Simulation summary

Experimentally, InP (F-43m) has a band gap of 1.35 eV (sphalerite, at Γ). With HSEsol, we obtain for zinc-blende indium(III) phosphide in F-43m a calculated band gap of 1.41 eV. Measurements on RbH2PO4 (Fdd2) find a volume of 13.04 Å³/atom (diffraction). Calculations on RbH2PO4 in I-42d with BEEF-vdW yield a volume of 13.8 Å³/atom.